DFT results

[PET-OMat-S (machine-learned potential)] TaNb3P3N [Pm]: Hill shear modulus = 116.9 GPa, isotropic Young's modulus in the Voigt–Reuss–Hill (VRH) scheme = 295.1 GPa, ω_max(Γ) of the simulation cell = 442.1 cm^-1, energy of mixing ΔE_mix (reference states: TaNb3N4 and TaNb3P4, both in space group Pmm2) = 165 meV per atom, Poisson's ratio (Hill) = 0.263, longitudinal sound velocity v_l (polycrystalline) = 6.784 km s⁻¹
[SevenNet-l3i5 (machine-learned potential)] ordered Hf0.5Zr0.5O2 [No. 12]: Hill shear modulus = 41.91 GPa, isotropic Young's modulus in the Voigt–Reuss–Hill (VRH) scheme = 116.7 GPa, Poisson's ratio (Hill) = 0.392, longitudinal sound velocity v_l (polycrystalline) = 6.082 km s⁻¹, isotropic aggregate V_S = 2.566 km s⁻¹, Debye temperature from elastic constants = 354.2 K
[PET-OMAD-S+D3(BJ) (machine-learned potential)] ordered Zn0.75Cd0.25S [No. 215]: Hill shear modulus = 27.75 GPa, isotropic Young's modulus in the Voigt–Reuss–Hill (VRH) scheme = 74.30 GPa, energy of mixing ΔE_mix (reference states: ZnS and CdS, both in space group F-43m) = 13.56 meV per atom, Poisson's ratio (Hill) = 0.339, longitudinal sound velocity v_l (polycrystalline) = 5.002 km s⁻¹, isotropic aggregate V_S = 2.470 km s⁻¹
[Tersoff (force field)] ordered Si0.875Ge0.125 [No. 215]: Hill shear modulus = 53.00 GPa, isotropic Young's modulus in the Voigt–Reuss–Hill (VRH) scheme = 134.0 GPa, alloy formation energy referenced to the Fd-3m phases of silicon and germanium = 3.062 meV per atom, Poisson's ratio (Hill) = 0.264, Vickers hardness (empirical model) = 8.002 GPa, longitudinal sound velocity v_l (polycrystalline) = 7.760 km s⁻¹
[SevenNet-0 (machine-learned potential)] In6P2As2BiSb [No. 5]: Hill shear modulus = 13.39 GPa, isotropic Young's modulus in the Voigt–Reuss–Hill (VRH) scheme = 36.23 GPa, ω_max(Γ) of the simulation cell = 273.7 cm^-1, energy of mixing ΔE_mix (reference states: In3PAsSb and In3PAsBi, both in space group Imm2) = 2.189 meV per atom
[PET-OMAD-S+D3(BJ) (machine-learned potential)] B3 aluminum antimonide: Hill shear modulus = 30.22 GPa, isotropic Young's modulus in the Voigt–Reuss–Hill (VRH) scheme = 76.94 GPa, C11 = 83.28 GPa, C12 = 43.09 GPa, C44 = 39.73 GPa, Poisson's ratio (Hill) = 0.273 [experimental value: shear modulus 31.1 GPa (zincblende, isotropic polycrystal average), Young's modulus 79.4 GPa (zincblende, isotropic polycrystal average), C11 87.7 GPa (single crystal, 300 K), C12 44.27 GPa (single crystal, 300 K), C44 40.76 GPa, Poisson's ratio 0.268 (isotropic average of measured elastic constants)]
[MACE-MPA-0 (machine-learned potential)] TaNb2N5 [No. 36]: Hill shear modulus = 63.32 GPa, isotropic Young's modulus in the Voigt–Reuss–Hill (VRH) scheme = 171.7 GPa, ω_max(Γ) of the simulation cell = 682.1 cm^-1, energy of mixing ΔE_mix (reference states: Ta3N5 and Nb3N5, both in space group Cmcm) = 7.954 meV per atom, Poisson's ratio (Hill) = 0.356, longitudinal sound velocity v_l (polycrystalline) = 6.394 km s⁻¹
[PET-OMat-S (machine-learned potential)] ScCoTeSe [No. 156]: Hill shear modulus = 23.83 GPa, isotropic Young's modulus in the Voigt–Reuss–Hill (VRH) scheme = 62.92 GPa, C11 = 89.91 GPa, C12 = 33.21 GPa, C13 = 45.60 GPa, C33 = 100.5 GPa
[PET-MAD-S 1.6 (machine-learned potential)] LiAgCl2 [No. 59]: Hill shear modulus = 14.15 GPa, isotropic Young's modulus in the Voigt–Reuss–Hill (VRH) scheme = 37.85 GPa, ω_max(Γ) of the simulation cell = 275.0 cm^-1, Poisson's ratio (Hill) = 0.338, longitudinal sound velocity v_l (polycrystalline) = 3.812 km s⁻¹, isotropic aggregate V_S = 1.887 km s⁻¹
[SevenNet-l3i5 (machine-learned potential)] ordered Sn0.4Ge0.6Se0.4S0.6 [No. 8]: Hill shear modulus = 9.18 GPa, isotropic Young's modulus in the Voigt–Reuss–Hill (VRH) scheme = 24.23 GPa, ω_max(Γ) of the simulation cell = 245.5 cm^-1, Poisson's ratio (Hill) = 0.320, longitudinal sound velocity v_l (polycrystalline) = 2.737 km s⁻¹, isotropic aggregate V_S = 1.409 km s⁻¹
[LDA] ordered HgSe0.75S0.25 [No. 215] (remark: doubtful): Hill shear modulus = 12.36 GPa, isotropic Young's modulus in the Voigt–Reuss–Hill (VRH) scheme = 34.68 GPa, Poisson's ratio (Hill) = 0.403, longitudinal sound velocity v_l (polycrystalline) = 3.060 km s⁻¹, isotropic aggregate V_S = 1.232 km s⁻¹, Debye temperature from elastic constants = 137.9 K
[PET-MAD-S 1.6 (machine-learned potential)] ordered Al0.125In0.125Ga0.75As [No. 121]: Hill shear modulus = 38.14 GPa, isotropic Young's modulus in the Voigt–Reuss–Hill (VRH) scheme = 95.06 GPa, ω_max(Γ) of the simulation cell = 364.0 cm^-1, energy of mixing ΔE_mix (reference states: InGa3As4 and AlGa3As4, both in space group P-4m2) = 0.568 meV per atom
[PET-MAD-S 1.6+D3(BJ) (machine-learned potential)] ordered Cd0.5Mg0.25Zn0.25Te [No. 82]: Hill shear modulus = 15.41 GPa, isotropic Young's modulus in the Voigt–Reuss–Hill (VRH) scheme = 41.15 GPa, ω_max(Γ) of the simulation cell = 266.1 cm^-1, energy of mixing ΔE_mix (reference states: CdZnTe2 and CdMgTe2, both in space group I-42d) = 1.700 meV per atom, Poisson's ratio (Hill) = 0.335, longitudinal sound velocity v_l (polycrystalline) = 3.428 km s⁻¹
[rigid-ion Morse (force field)] ordered Sn0.125Ge0.125Si0.75O2 [No. 12]: Hill shear modulus = 137.7 GPa, isotropic Young's modulus in the Voigt–Reuss–Hill (VRH) scheme = 357.2 GPa, ω_max(Γ) of the simulation cell = 1005 cm^-1, energy of mixing ΔE_mix (reference states: GeSi3O8 and SnSi3O8, both in space group C2/m) = 9.211 meV per atom
[SevenNet-0+D3(BJ) (machine-learned potential)] Bi2Sb4Se2Te7 [No. 8]: Hill shear modulus = 12.53 GPa, isotropic Young's modulus in the Voigt–Reuss–Hill (VRH) scheme = 34.28 GPa
[GGA-PBEsol] Ta2S5 [No. 59]: Hill shear modulus = 9.52 GPa, isotropic Young's modulus in the Voigt–Reuss–Hill (VRH) scheme = 25.57 GPa
[GGA-PBEsol] Zn2HfGeO6 [No. 146]: Hill shear modulus = 94.95 GPa, isotropic Young's modulus in the Voigt–Reuss–Hill (VRH) scheme = 247.9 GPa, ω_max(Γ) of the simulation cell = 750.9 cm^-1, energy of mixing ΔE_mix (reference states: ZnHfO3 and ZnGeO3, both in space group R3c) = -7.609 meV per atom, Poisson's ratio (Hill) = 0.305, longitudinal sound velocity v_l (polycrystalline) = 6.689 km s⁻¹
[PET-OMAD-S (machine-learned potential)] ordered Si2.5Ge1.5C [No. 119]: Hill shear modulus = 62.90 GPa, isotropic Young's modulus in the Voigt–Reuss–Hill (VRH) scheme = 158.9 GPa, C11 = 197.0 GPa, C12 = 55.12 GPa, C13 = 77.99 GPa, C33 = 192.5 GPa
[GGA-PBEsol] BiSbSTe2 [Pm]: Hill shear modulus = 17.60 GPa, isotropic Young's modulus in the Voigt–Reuss–Hill (VRH) scheme = 43.63 GPa, Poisson's ratio (Hill) = 0.239, longitudinal sound velocity v_l (polycrystalline) = 2.764 km s⁻¹, isotropic aggregate V_S = 1.619 km s⁻¹
[LDA] ordered InSb0.25As0.5P0.25 [No. 111] (remark: doubtful): Hill shear modulus = 23.65 GPa, isotropic Young's modulus in the Voigt–Reuss–Hill (VRH) scheme = 62.43 GPa, Poisson's ratio (Hill) = 0.320, Vickers hardness (empirical model) = 3.571 GPa, longitudinal sound velocity v_l (polycrystalline) = 4.005 km s⁻¹, isotropic aggregate V_S = 2.061 km s⁻¹
[PET-MAD-S 1.6+D3(BJ) (machine-learned potential)] Na3LiH4 [Pm-3m]: Hill shear modulus = 25.97 GPa, isotropic Young's modulus in the Voigt–Reuss–Hill (VRH) scheme = 57.86 GPa, ω_max(Γ) of the simulation cell = 933.8 cm^-1, Poisson's ratio (Hill) = 0.114, longitudinal sound velocity v_l (polycrystalline) = 6.543 km s⁻¹, isotropic aggregate V_S = 4.318 km s⁻¹
[PET-MAD-S 1.6 (machine-learned potential)] Re2MoO9 [P-3m1]: Hill shear modulus = 118.3 GPa, isotropic Young's modulus in the Voigt–Reuss–Hill (VRH) scheme = 303.7 GPa, C11 = 385.8 GPa, C12 = 127.7 GPa, C13 = 188.7 GPa, C33 = 325.1 GPa
[PET-OMat-S (machine-learned potential)] ordered Sb2Se0.5Te2.5 [No. 12] (remark: doubtful: it relaxed to a cell whose proportions differ from the given one's by over 8%): Hill shear modulus = 11.47 GPa, isotropic Young's modulus in the Voigt–Reuss–Hill (VRH) scheme = 28.05 GPa, Poisson's ratio (Hill) = 0.223, longitudinal sound velocity v_l (polycrystalline) = 2.375 km s⁻¹, isotropic aggregate V_S = 1.418 km s⁻¹, Debye temperature from elastic constants = 142.8 K
[GGA-PBE] rock-salt magnesium oxide: Hill shear modulus = 120.0 GPa, isotropic Young's modulus in the Voigt–Reuss–Hill (VRH) scheme = 285.2 GPa, C11 = 275.3 GPa, C12 = 91.17 GPa, C44 = 143.3 GPa, Poisson's ratio (Hill) = 0.188 [experimental value: shear modulus 131 GPa (periclase, 298 K, isotropic aggregate (VRH)), Young's modulus 320 GPa (cubic), C11 294 GPa (periclase, single crystal, 298 K, adiabatic), C12 95.36 GPa (single crystal, 298 K), C44 156.13 GPa (single crystal, 298 K), Poisson's ratio 0.185 (isotropic average of measured elastic constants)]